Calculated properties

Ge₂W (I4/mmm), +1% (001) biaxial strain by r²SCAN (remark: without LO-TO splitting) -> highest-frequency Γ mode without LO–TO splitting 271 1/cm
Ga₂LaLu₂ (I4/mmm) by GGA-PBEsol (remark: without LO-TO splitting) -> highest-frequency Γ mode without LO–TO splitting 225 1/cm
BaPtGaSn2 (I4mm) by PET-OMat-S (machine-learned potential) (remark: without LO-TO splitting) -> highest-frequency Γ mode without LO–TO splitting 175 1/cm
ordered Mg₀.₅Zn₀.₅SnAs₂ (I4̄), -1% (100) biaxial strain by PET-OMat-S (machine-learned potential) (remark: without LO-TO splitting) -> highest-frequency Γ mode without LO–TO splitting 289 1/cm
Pt₂ScZn₃ (P6/mmm) by HSE06 (remark: without LO-TO splitting) -> highest-frequency Γ mode without LO–TO splitting 290 1/cm
ordered Rb₀.₅Na₀.₅ZnP (P4mm) by GGA-PBEsol (remark: without LO-TO splitting) -> highest-frequency Γ mode without LO–TO splitting 296 1/cm
TaIrNi (P63/mmc) by PET-OMat-S (machine-learned potential) (remark: without LO-TO splitting) -> highest-frequency Γ mode without LO–TO splitting 228 1/cm
RbS₂Y (P6₃/mmc) by GGA-PBEsol (remark: without LO-TO splitting) -> highest-frequency Γ mode without LO–TO splitting 307 1/cm
NiPdSn₄ (R3̄m) by HSE06 (remark: without LO-TO splitting) -> highest-frequency Γ mode without LO–TO splitting 166 1/cm
AgGaTe2 (P-4m2) by r²SCAN (remark: without LO-TO splitting) -> highest-frequency Γ mode without LO–TO splitting 220 1/cm
CuBi2VO6 (C2/m) by PET-OMat-S (machine-learned potential) (remark: without LO-TO splitting) -> highest-frequency Γ mode without LO–TO splitting 655 1/cm
CrB-type BTa, ε_[001] = +1.5%, uniaxial by HSE06 (remark: without LO-TO splitting) -> highest-frequency Γ mode without LO–TO splitting 594 1/cm
Al₄As₃GaN₂ (R3m), +0.75% (0001) biaxial strain by PET-MAD-S 1.6 (machine-learned potential) (remark: without LO-TO splitting) -> highest-frequency Γ mode without LO–TO splitting 733 1/cm
Co₃S₄V (P4̄3m) by HSE06 (remark: without LO-TO splitting) -> highest-frequency Γ mode without LO–TO splitting 483 1/cm
Al₄GaInN₃P₃ (Cm) by GGA-PBEsol (remark: without LO-TO splitting) -> highest-frequency Γ mode without LO–TO splitting 693 1/cm
Ni₂O₆SbSc (R3), -1% (112̄0) biaxial strain by HSE06 (remark: not the ground state; without LO-TO splitting) -> highest-frequency Γ mode without LO–TO splitting 737 1/cm; vs measured: unstrained Ni2O6SbSc (R3): highest zone-centre phonon 723 cm⁻¹ (polycrystal, unpolarised Raman)
CsMg4PAs2 (P4/mmm), -2% biaxial strain in the (100) plane by HSE06 (remark: without LO-TO splitting) -> highest-frequency Γ mode without LO–TO splitting 330 1/cm
ordered Zn₀.₅Mg₀.₅Se₀.₂₅Te₀.₇₅ (R3m), ε_[112̄0] = -1%, uniaxial by HSE06 (remark: without LO-TO splitting) -> highest-frequency Γ mode without LO–TO splitting 292 1/cm
ordered Ba₀.₅Sr₁.₅Zn (P4mm), ε_[001] = -1%, uniaxial by r²SCAN (remark: without LO-TO splitting) -> highest-frequency Γ mode without LO–TO splitting 115 1/cm
ordered Cd₀.₂₅Zn₀.₇₅S₀.₇₅Te₀.₂₅ (P3m1) by Stillinger-Weber (force field) (remark: without LO-TO splitting) -> highest-frequency Γ mode without LO–TO splitting 442 1/cm
NiCu2 (P-3m1) by CHGNet 0.3.0 (machine-learned potential) (remark: without LO-TO splitting) -> highest-frequency Γ mode without LO–TO splitting 209 1/cm
Pt₆SnTa (P4/mmm) by HSE06 (remark: without LO-TO splitting) -> highest-frequency Γ mode without LO–TO splitting 177 1/cm
ScGeSbTe4 (R3m) by LDA (remark: without LO-TO splitting) -> highest-frequency Γ mode without LO–TO splitting 244 1/cm
PdSnTe₂ (R3̄m) by SG4 (remark: without LO-TO splitting) -> highest-frequency Γ mode without LO–TO splitting 143 1/cm
BiHgNaS₄ (I4̄) by GGA-PBEsol (remark: without LO-TO splitting) -> highest-frequency Γ mode without LO–TO splitting 315 1/cm
CuGa₂S₄ (I4̄) by MACE-MPA-0 (machine-learned potential) (remark: without LO-TO splitting) -> highest-frequency Γ mode without LO–TO splitting 310 1/cm
In₂NiRh (Fm3̄m) by GGA-PBEsol (remark: without LO-TO splitting) -> highest-frequency Γ mode without LO–TO splitting 179 1/cm
ordered Mg₁.₅Zn₀.₅SiO₄ (Cm), +3% strain along [001], no Poisson relaxation by rigid-ion Morse (force field) (remark: without LO-TO splitting) -> highest-frequency Γ mode without LO–TO splitting 865 1/cm
VPt (P4/mmm) by HSE12s+SOC (remark: without LO-TO splitting) -> highest-frequency Γ mode without LO–TO splitting 250 1/cm
Au₂Cu₂SbSn (I4mm) by MACE-MPA-0 (machine-learned potential) (remark: without LO-TO splitting) -> highest-frequency Γ mode without LO–TO splitting 152 1/cm
ordered SrZn₀.₇₅Hg₀.₂₅As (P1) by MACE-MPA-0 (machine-learned potential) (remark: without LO-TO splitting) -> highest-frequency Γ mode without LO–TO splitting 173 1/cm
CsKS (R-3m), on the lattice of CsRbS by GGA-PBEsol (remark: without LO-TO splitting) -> highest-frequency Γ mode without LO–TO splitting 170 1/cm